{"compound": "awaruite (FeNi₃)", "system": "(001) plane strained biaxially by +2%", "method": "DFT (LDA)", "average DOS within approximately ±0.2 eV of the Fermi level [states/eV per atom]": 0.771, "spin polarization ratio near the Fermi energy [%]": -59.12, "maximum atom-resolved spin moment [μB]": 2.813, "E_strain [meV per atom]": 7.048, "avg. in-plane stress (+ = tension) [GPa]": 5.260, "experiment": "unstrained FeNi3 (Pm-3m): ordered moment 2.97 μB (for Fe, neutron diffraction)"}
{"compound": "tetragonal BaTiO₃", "system": "(001) biaxial strain, ε_∥ = +2%, ε_⊥ = 0", "method": "DFT (PBE)", "remark": "doubtful", "E_strain [meV per atom]": 11.10}
{"compound": "YSc₂InN₄", "space_group": "#8", "method": "PET-OMAD-S (machine-learned potential)", "lowest zone-centre optic mode frequency (negative when imaginary) [1/cm]": 99.25}
{"compound": "MgAlGaO₄", "space_group": "#74", "method": "DFT (PBEsol)", "lowest zone-centre optic mode frequency (negative when imaginary) [1/cm]": 151.9, "one-third of the trace of the high-frequency dielectric tensor": 3.384, "mean long-wavelength refractive index": 1.840}